Computed values

SiGe (F-43m) with N on 3.7% of the Ge sites (8.7×10²⁰ cm⁻³), ordered alloy, periodic array of neutral dopants, at the undoped r2SCAN lattice, site symmetry 3m, no spin-orbit coupling
functional: r2SCAN meta-GGA
remark: not checked against measurements; another form is close in energy, and other methods may prefer it
proportion of the CBM wavefunction residing on N: 2.6 %
minority-spin CBM minus majority-spin CBM: 0.128 eV

the reaction CHC* → CH* + C* on Ni-terminated δ-Ni2Si(100) (axes b < a < c)
functional: harmonic transition-state theory on rev-vdW-DF2
remark: this method missed its lab check on barriers
log10 k_f(200 °C) in s⁻¹: -6.7
log10 k_f(300 °C) in s⁻¹: -3.3
log10 k_f(400 °C) in s⁻¹: -1.0
log10(k_rev/s⁻¹) at 300 °C, per site at unit coverages: 4.5

gas-phase reaction SiF4(NCMe) → SiF4 + MeCN, NCMe: acetonitrile
functional: PBE0-D3(BJ)
remark: not checked against measurements; a ligand is only loosely held
BDE at 298 K: 11.0 kJ mol⁻¹
entropy of reaction at 298 K and 1 bar: 104 J/(mol K)

amorphous phase of In-Ga-Zn-O with 4:1:1 cation stoichiometry, O atom (bonded to 3 In and 1 Ga; 3.12 Å from the defect) at interstitial H (charge -1; as a hydroxyl; nearest metals In at 2.3 Å, Zn at 2.4 Å, In at 2.5 Å, Zn at 2.5 Å and In at 2.7 Å)
functional: r2SCAN meta-GGA
remark: such values missed their lab check; a learned potential made the glass; it may ionize in a larger cell; metals trap two of the electrons, and in HSE06 such forms are almost never as stable as charge +1
oxygen-17 quadrupolar coupling C_Q: -3.34 MHz
EFG tensor asymmetry: 0.85

amorphous InGaZnO4 of low density (4.75 g/cm³), In atom (bonded to 4 O; 2.60 Å from the defect) at interstitial H (charge +1; as a hydroxyl; nearest metals In at 2.5 Å, In at 2.6 Å, In at 2.7 Å, Zn at 2.9 Å and Ga at 3.2 Å)
functional: r2SCAN meta-GGA
remark: such values missed their lab check, which had only other elements; a learned potential made the glass
¹¹⁵In quadrupolar coupling constant C_Q: 325 MHz
EFG tensor asymmetry: 0.43

bare (111)-oriented gold surface, ordered monolayer of the alkyne C20H38 (R-C≡CH → RCC* + ½ H2, R = octadecyl), areal density 4.58 nm⁻², 1-molecule supercell
functional: BEEF-vdW on rev-vdW-DF2 geometries
remark: this kind of calculation missed its lab check; such changes were mostly too negative; without the herringbone reconstruction
coating-induced work function change: -2.00 eV

amorphous carbon-doped silicon oxide (SiCOH) with a methyl/Si molar ratio of one third (represented by Si30C10O55H30), one Xe atom, single-cell bottleneck, center-to-nearest-atom distance 1.5 Å in the pristine glass, closest approach 2.81 Å between Xe and H
functional: r2SCAN+rVV10
remark: not checked against measurements; the glass is a bond-switching model
energy barrier for permeation from the gas phase to the highest saddle point on the most favourable path through the glass: 1.01 eV
migration energy E_m (deepest site to the peak of the lowest-barrier path across the glass): 1.29 eV
ZPE-corrected minus uncorrected permeation barrier: 0.01 eV

Si0.5Ge0.5(100)-(2×1), with one H on each dimer atom, etch step (*Ge)(*GeH)(*Si)SiH + HF(g) + HF(g) → (*Ge)(*GeH)(*Si)SiF + HF(g) + H2(g) (HF replacing H, with a second HF as the proton's relay), at a site where one Si atom starts bonded to H at 1.49, Si at 2.36, Ge at 2.40, Ge at 2.45 Å, 1.22 nm² cell
functional: RPBE//r2SCAN+rVV10
remark: r2SCAN+rVV10 missed its lab check on barriers; one random arrangement of the alloy
intrinsic activation energy (relative to the adsorbed reactant): 1.17 eV
transition-state energy vs. reactants at infinite separation: 1.15 eV
reverse activation barrier relative to the adsorbed products: 2.05 eV

Cu3Pd in Pm-3m, cubic, γ-line for a rigid shift of 1/2[110] on the (001) plane, interlayer distance across the slip plane: 1.84 Å
functional: r2SCAN meta-GGA
remark: not checked against measurements
γ_us (normal relaxation only): 815 mJ/m²
fraction of the full slip at which the generalized stacking fault energy peaks, relaxed only along the normal: 0.5
maximum restoring stress, relaxation along the plane normal only: 10.57 GPa
GSFE at full slip (normal relaxation only): -43.6 mJ/m²

alpha-germanium monotelluride in R3m, rhombohedral, Y on the Ge site
functional: HSE06 hybrid DFT
minimum Y–Te interatomic distance in charge state +1: 3.03 angstrom
Δr(Y) from the lattice site, q = +1: 0.33 angstrom

unsupported r-HfO2(111) film (R3, 5 cation layers), Miller indices based on a 5.1 × 5.1 × 5.1 Å unit cell, unpassivated, surfaces named according to the polarization before relaxation
functional: r2SCAN+rVV10
remark: not checked against measurements; the film left that phase as it relaxed, and what it became depends on the search
mean bond length in cation plane 1 from the P+ surface: 2.107 angstrom
mean bond length in cation plane 2 from the P+ surface: 2.116 angstrom
mean bond length in cation plane 3 from the P+ surface: 2.116 angstrom
mean bond length in cation plane 4 from the P+ surface: 2.117 angstrom
mean bond length in cation plane 5 from the P+ surface: 2.101 angstrom

cubic yttrium(III) oxide, Ru interstitial
functional: G₀W₀@r2SCAN + r2SCAN relaxation energies
remark: a lower state may be missing; less sure for a partly filled d or f shell; an unsure finite-size correction; the host's gap may be too narrow; not converged with the cell's size; not checked against measurements
trap level E_t − E_v (+2/+3): 1.76 eV

amorphous phase of In-Ga-Zn-O with 2:2:1 cation stoichiometry, In atom (neighbours O at 2.08, 2.09, 2.18, 2.27, 2.27 and 2.27 Å; H at 2.35 Å; nearest metal In at 3.16 Å; 2.35 Å from the defect) at interstitial H (charge 0; as H on metal; nearest metals In at 2.3 Å, Ga at 2.3 Å, In at 2.4 Å, Ga at 2.4 Å and Ga at 2.9 Å)
functional: LAK on r2SCAN geometries
remark: a learned potential made the glass; this form is never the stable one in HSE06
s-like net spin within the atom's PAW radius: -0.005 electrons
spin-up minus spin-down p occupancy of the atom's PAW sphere: -0.004 electrons
d spin density integrated over the atom's PAW sphere: 0.002 electrons

wurtzite AlN in P63mc, interstitial P, charge -1, no free-carrier scattering, 1e20 defects/cm³, 300 K, relaxation-time approximation
functional: HSE06 (partly with r2SCAN force constants) + T-matrix and Boltzmann transport
remark: the same calculation in r2SCAN missed its lab check on dopants that give free carriers; the defect's scattering is probably a little low
cut-off frequency below which phonon modes account for 50% of the lattice heat conduction: 5.8 THz
phonon mean free path ℓ at which the normalised accumulated κ is 50%: 57 nm

P at the Σ19 (116)[1-10] symmetric tilt grain boundary in bcc Mo, substituting for Mo, 3.27 solute atoms per nm²
functional: r2SCAN meta-GGA
d_min(P-Mo): 2.47 angstrom
Bader charge of the P solute: -1.18 e
extra boundary-normal displacement of the grains compared with the clean boundary (positive = expansion): -0.30 angstrom

amorphous phase of In-Ga-Zn-O with 2:3:1 cation stoichiometry, O atom (bonded to 1 In and 2 Ga; 2.95 Å from the defect) at interstitial H (charge -1; as a hydroxyl; nearest metals Zn at 2.5 Å, Ga at 2.6 Å, In at 2.8 Å, In at 2.9 Å and In at 3.0 Å)
functional: r2SCAN meta-GGA
remark: such values missed their lab check; a learned potential made the glass; metals trap two of the electrons, and in HSE06 such forms are almost never as stable as charge +1; includes a lasting rearrangement of the glass
oxygen-17 quadrupolar coupling C_Q: 4.83 MHz
EFG tensor asymmetry: 0.43

RuTi in Pm-3m, cubic
functional: PBEsol on rescaled r2SCAN geometries
enthalpy of formation: -0.75 eV/atom
measured: formation enthalpy = -0.798 eV per atom (by calorimetry)

PClBr2 → PClBr + Br (gas phase)
functional: r2SCAN-D4//ωB97X-D3(BJ)
remark: not checked against measurements
D_0: 2.60 eV

decomposition of adsorbed Al(CH3CH(CH2)CH3)2(Me-amd) to adsorbed Al(CH3CH(CH2)CH3)(Me-amd) and CH3CH(CH2)CH3 on the (111) surface of Al3Sc terminated by aluminum and scandium, Me-amd: N,N'-dimethylacetamidinate
functional: rev-vdW-DF2
Al–C distance in the transition state, breaking bond: 2.89 angstrom
rigid-slab imaginary frequency at the first-order saddle point, given as a positive number: 93 cm^-1
q_ads(TS), net Bader charge: -1.40 e
E_ZPE(TS) − E_ZPE(IS): -0.04 eV

the aqueous equilibrium [Sr(H2O)9]²⁺ + C2H4O7P2⁴⁻ ⇌ [Sr(C2H4O7P2)(H2O)5]²⁻ + 4 H2O, ligand, in any protonation state: 1-hydroxyethane-1,1-diphosphonate
functional: PBE0-D3(BJ)/SMD//B3LYP-D4 with 12 explicit outer waters
remark: the same calculation in ωB97M-V/SMD missed its lab check; the method's mean absolute error on like measurements is 2.2 log units
binding constant expressed as log10 K at 25 °C: 12.5

4H-carborundum, Pb on the Si site, site 2b, first shell 4 × C at 1.89 Å on average, in the dopant's best-case growth limit, with Pb at 0 eV and Si at -0.59 eV versus their elemental reference phases
functional: r2SCAN with HSE06 band edges
remark: not converged with the cell's size; not checked against measurements
formation energy at the VBM for charge state 0: 4.34 eV
formation energy for E_F in the middle of the band gap: 4.34 eV

hydroxylated (101) surface of α-cristobalite SiO2, 4.9 OH nm⁻², all single silanols, reaction O-SiMe2(NMe2)* + H2O + H2O → O-SiMe2(OH)* + HNMe2 + H2O (co-reactant's ligand exchange; following O-H* + SiMe2(NMe2)2 → O-SiMe2(NMe2)* + HNMe2; the grafted Si is bonded to one O of the surface), A = 1.63 nm² per surface cell
functional: HSE06-D3(BJ)//r2SCAN+rVV10
remark: not checked against measurements
co-adsorption energy of both molecules before reaction, negative if bound: -0.77 eV
reaction energy with both reactants and products at infinite separation: -0.28 eV
reaction energy ΔE, separated reactants → separated products, at the most favorable site found: -0.44 eV
energy of the adsorbed products relative to the separated reactants, before desorption: -1.23 eV
E(both gaseous products desorbed) − E(both adsorbed): 0.94 eV

gas-phase dissociative electron attachment e⁻ + GeEtCl → GeCl⁻ + C2H5
functional: CCSD(T)//ωB97X-D3(BJ)
remark: not checked against measurements
E_th (thermochemical, 0 K): 1.28 eV

gaseous NbBr5, name: niobium pentabromide
functional: ωB97M-V without VV10//ωB97X-D3(BJ)
permanent dipole moment (PDM): 0.01 D